Compound  Symmetry  Case  Functional  Remark  Result  experimental value
orthorhombic Zn2Mg3Ag  Amm2  -  r2SCAN meta-GGA  -  lattice parameter a 4.672 Å; cell parameter along the b axis 8.744 Å; unit-cell parameter c 5.180 Å; density 4.889 g/cm^3; average nearest-neighbor distance ⟨dNN⟩ 2.820 Å  -
MgHg3S2Te2  Pm  -  r2SCAN meta-GGA  -  density 6.566 g/cm^3; average nearest-neighbor distance ⟨dNN⟩ 2.581 Å; lattice parameter a 7.189 Å; cell parameter along the b axis 4.405 Å; unit-cell parameter c 7.550 Å; β angle of the conventional unit cell 90.26 degrees  -
KLiO  I4/mmm  -  MACE-MPA-0 (machine-learned potential)  -  ΔEf -1.44 eV/atom  -
monoclinic TiZrAs2O  C2/m  -  SevenNet-0 (machine-learned potential)  -  Hill shear modulus 21.08 GPa; VRH-averaged elastic modulus E 57.64 GPa; polycrystalline Poisson's ratio ν (Hill average) 0.367; polycrystalline longitudinal sound velocity 4.282 km s⁻¹; transverse wave speed cT in a polycrystalline solid 1.962 km s⁻¹; θD^el 248.9 K  -
In4Ga2As3PSb2  P1  -  r2SCAN+D3(BJ)  -  mixing enthalpy with respect to Cm In2GaAs2Sb and Cm In2GaP2Sb -1.402 meV atom⁻¹  -
monoclinic SbTe5  P2/m  -  DFT-LDA  -  D(E) averaged from about 0.2 eV below to about 0.2 eV above EF 0.503 states/eV per atom; Hill shear modulus 12.77 GPa; VRH-averaged elastic modulus E 35.11 GPa; polycrystalline Poisson's ratio ν (Hill average) 0.375; polycrystalline longitudinal sound velocity 3.083 km s⁻¹; transverse wave speed cT in a polycrystalline solid 1.379 km s⁻¹  -
orthorhombic CdCaSrAsSb  Cmc21  -1% uniaxial strain along [100]  r2SCAN meta-GGA  -  lowest ω_opt(Γ) (< 0 if imaginary) 51.52 cm⁻¹  -
rhombohedral MgTe  R-3m  +1% biaxial strain in the (0001) plane  HSE06+D3(BJ)  -  atomic volume 30.9 Å3/atom  unstrained MgTe (P63mc): volume 32.42 Å³/atom (diffraction)
rhombohedral Ga4ZnP4S  R3m  -  DFT (PBEsol)  without LO-TO splitting  maximum zone-center phonon frequency (no LO-TO splitting) 378 cm⁻¹  -
tetragonal W2SO5  P4mm  -  HSE06 hybrid DFT  without LO-TO splitting  maximum zone-center phonon frequency (no LO-TO splitting) 1087 cm⁻¹  -
trigonal Al2Ga2N3As  P3m1  -  r2SCAN meta-GGA  -  lattice parameter a 3.318 Å; unit-cell parameter c 11.11 Å; density 4.864 g/cm^3; average nearest-neighbor distance ⟨dNN⟩ 1.994 Å; shortest As nearest-neighbour distance 2.295 Å; maximum first-shell As–neighbour separation r_max 2.476 Å  -
cubic In3MgO  Pm-3m  -  N12  -  D(E) averaged from about 0.2 eV below to about 0.2 eV above EF 0.442 states/eV per atom; elastic constant C11 37.40 GPa; elastic constant C12 46.56 GPa; elastic constant C44 -1.41 GPa  -
triclinic ZnMgSeS  P1  +2.4% biaxial strain in the (001) plane  PET-MAD-S 1.6 (machine-learned potential)  -  atomic volume 22.9 Å3/atom  -
rhombohedral AgLi4Br5  R3m  -  vdW-DF-cx  -  ΔEf -1.53 eV/atom  -
monoclinic Rb2K2CsF5  C2/m  -  revPBE0  -  computed smallest direct gap 8.798 eV  -
orthorhombic MoTiSi  Ima2  -  HSE06 hybrid DFT  -  D(E) averaged from about 0.4 eV below to about 0.4 eV above EF 0.507 states/eV per atom; Hill shear modulus 115.7 GPa; VRH-averaged elastic modulus E 293.1 GPa; highest zone-center phonon frequency of the computed cell 478.8 cm⁻¹; mixing enthalpy with respect to I4/mcm Ti2Si and I4/mcm Mo2Si -66.36 meV atom⁻¹; polycrystalline Poisson's ratio ν (Hill average) 0.267  -
tetragonal Sn2MnCr3  P4mm  -  HSE03  -  atomic volume 13.9 Å3/atom  -
monoclinic HfPbO3  C2/m  -  r2SCAN meta-GGA  -  atomic volume 15.2 Å3/atom  HfPbO3 (Pbam): volume 14.10 Å³/atom (100 K, diffraction)
orthorhombic InCd2AgSe2S2  Fmm2  -  DFT (PBEsol)  -  lowest ω_opt(Γ) (< 0 if imaginary) 37.17 cm⁻¹  -
trigonal ordered MnSe0.125Te0.875  P3m1  -  DFT (PBEsol)  not the ground state  lowest ω_opt(Γ) (< 0 if imaginary) 14.81 cm⁻¹  -
orthorhombic HgCdMg2S2Se2  Pmm2  -  r2SCAN meta-GGA  -  atomic volume 25.8 Å3/atom  -
cubic CdRhIrTi  F-43m  -  vdW-DF3-opt2  -  D(E) averaged from about 0.2 eV below to about 0.2 eV above EF 0.266 states/eV per atom; ⟨vF⟩ 3.697 10⁵ m/s  -
TiCu4  I4/m  -  PET-OMat-S (machine-learned potential)  -  lowest ω_opt(Γ) (< 0 if imaginary) 152.9 cm⁻¹  -
rhombohedral In2Zn3O6  R3m  -  RS-DDH  -  computed energy gap 2.70 eV  In2Zn3O6 (lamellar, wurtzite-type ZnO slabs interspersed with InO3 lamella, R-3m): band gap 2.6 eV
rhombohedral W2TaB6  R-3m  -1% uniaxial strain along [11-20]  PET-OMAD-S (machine-learned potential)  -  lowest ω_opt(Γ) (< 0 if imaginary) 88.69 cm⁻¹  -
coesite (SiO2)  C2/c  +1% biaxial strain in the (010) plane, other dimensions held  r2SCAN+D4  -  computed energy gap 6.40 eV  unstrained SiO2 (amorphous, fused silica): band gap 9.0 eV (298 K)
orthorhombic AlIn2ScN4  Cmmm  at 6 GPa  WC  -  computed smallest direct gap 1.177 eV  -
monoclinic ZrMg2S3O  Cm  -  HSE06 hybrid DFT  -  computed smallest direct gap 3.342 eV  -
orthorhombic MgSiAsP  I212121  -  r2SCAN meta-GGA  -  density 2.977 g/cm^3; average nearest-neighbor distance ⟨dNN⟩ 2.359 Å; lattice parameter a 5.779 Å; cell parameter along the b axis 5.854 Å; unit-cell parameter c 10.44 Å; ⟨d⟩ from the Si site to its 4 NNs 2.306 Å  -
monoclinic NbGaBaO5  C2/c  -  r2SCAN meta-GGA  -  hole conductivity effective mass (directional harmonic mean) 2.856 m_0; highest zone-center phonon frequency of the computed cell 869.3 cm⁻¹  -
Pd3HgO6  Cmmm  on the lattice of Pd3ZnO6  r2SCAN meta-GGA  doubtful: the gap is so narrow that the bands may be crossed or inverted  computed energy gap 0.07 eV  -
orthorhombic Fe6Ta3ZrHf2  Cmmm  -  PBEsol+DMFT  -  largest long-lived d-shell local moment in the paramagnetic state 0.593 μB; maximum equal-time d-shell moment 1.777 μB; quasiparticle mass enhancement factor m*/mb 1.847  -